Calculated properties

| Crystal | Space group | Case | observed | Functional | Remark | Result |
|---|---|---|---|---|---|---|
| Zr₂S₃(010) | C2/m | t_film = 21.4 Å | - | BEEF-vdW | - | electronic density of states near the Fermi level (within about 0.2 eV) 0.396 states/eV per atom |
| ScTe | P63/mmc | Cu substituting for Sc, 1 in 16 | - | DFT (PBEsol) | - | electronic density of states near the Fermi level (within about 0.4 eV) 0.576 states/eV per atom |
| Mg2C3 | P21/c | Cl substituting for C (2-fold site), 1 in 18 | - | MGGAC | - | cell spin magnetic moment 1 μB; largest atomic spin magnetic moment 0.171 μB |
| Sr₂MoAlO₆ | Fm3̄m | Nb_Mo, 1 out of 4 | - | DFT (PBEsol) | - | electronic density of states near the Fermi level (within about 0.4 eV) 0.314 states/eV per atom; spin polarization around the Fermi energy 50.26 %; cell spin magnetic moment 2.761 μB; largest atomic spin magnetic moment 0.518 μB |
| Mg₂Cd₄S₃Se₃ | P3m1 | - | - | r²SCANh | - | calculated maximum gap around the Fermi energy 2.133 eV; calculated occupied-unoccupied gap 2.133 eV |
| BaZn2Ga6 | P4/mmm | neutral Zn vacancy, 36-atom cell, from the pure elements | - | r2SCAN meta-GGA | - | formation energy E_f 0.90 eV |
| Pt3Cu2 | R-3m | (10-11) surface, 9.4 Å film | - | r2SCAN meta-GGA | - | work function φ 5.24 eV |
| Hf₄Ti₃CN₆ | R3m | Mo_Hf (site 4 of 4), Mo doping level: 25% | - | rev-vdW-DF2 | - | electronic density of states near the Fermi level (within about 0.4 eV) 0.422 states/eV per atom |
| ScPtSn | P6̄2m | - | ScPtSn (P-62c): volume = 19.13 Å³/atom (diffraction) | PET-OMAD-S (machine-learned potential) | - | cell volume per atom 19.1 Å^3/atom |
| CdHg₆SeS₆ | Imm2 | - | - | Stillinger-Weber (force field) | - | cell volume per atom 25.5 Å^3/atom |
| IrCu | P4/nmm | (100) surface, 10.8 Å film | - | r2SCAN meta-GGA | - | electronic density of states near the Fermi level (within about 0.2 eV) 0.815 states/eV per atom |
| InBiS | C2/m | 2D sheet, 2-layer slab | - | r²SCAN+D3(BJ)+SOC | - | cleavage energy 0.37 J m-2 |
| Ni₈Sn₂Sb(001) | Immm | t_film = 10.9 Å | - | DFT (PBEsol) | - | electronic density of states near the Fermi level (within about 0.2 eV) 0.797 states/eV per atom |
| Nb5In | P4/mmm | - | - | BEEF-vdW | - | calculated band gap Eg 0.00 eV |
| Ag6TeO6 | R-3 | - | - | MACE-MPA-0 (machine-learned potential) | - | bulk elastic modulus 51 GPa |
| zircon-type holmium orthovanadate | - | - | volume = 13.30 Å³/atom (diffraction) | SevenNet-0 (machine-learned potential) | - | cell volume per atom 13.6 Å^3/atom |
| Rb₄KF₅ | I4/m | - | - | SCAN+rVV10 | doubtful | harmonic average of the effective mass of holes over crystal directions 3.085 m_e |
| RuB | Immm | (010) surface, 9.8 Å film | - | HSE06 hybrid DFT | - | calculated band gap Eg 0.00 eV |
| HfZr₂S₃Se₃ | R3 | 2D sheet, 2-layer slab | - | r²SCAN+D3(BJ) | - | cleavage energy 0.36 J m-2 |
| Fe₁₃Si₃ | Pm3̄m | neutral Va_Fe (site 4 of 4), 32-site supercell | - | HSE06 hybrid DFT | - | electronic density of states near the Fermi level (within about 0.4 eV) 0.350 states/eV per atom; spin polarization around the Fermi energy -30.24 %; cell spin magnetic moment 65.59 μB; largest atomic spin magnetic moment 3.099 μB |
| Ba₂ThAg₂Se₅(100) | C2/m | t_film = 12.7 Å | - | HSE06 hybrid DFT | - | E_surf 0.43 J m-2 |
| HgTeSe2 | C2/m | sheet, 3 layers | - | MVS | - | electron affinity (EA) 4.11 eV |
| ZrCuAl | P31m | - | - | WC | - | electronic density of states near the Fermi level (within about 0.4 eV) 0.537 states/eV per atom |
| NbPtS₂Se₂ | Pm | 2D sheet, 2-layer slab | - | HSEsol | - | calculated band gap Eg 0.00 eV |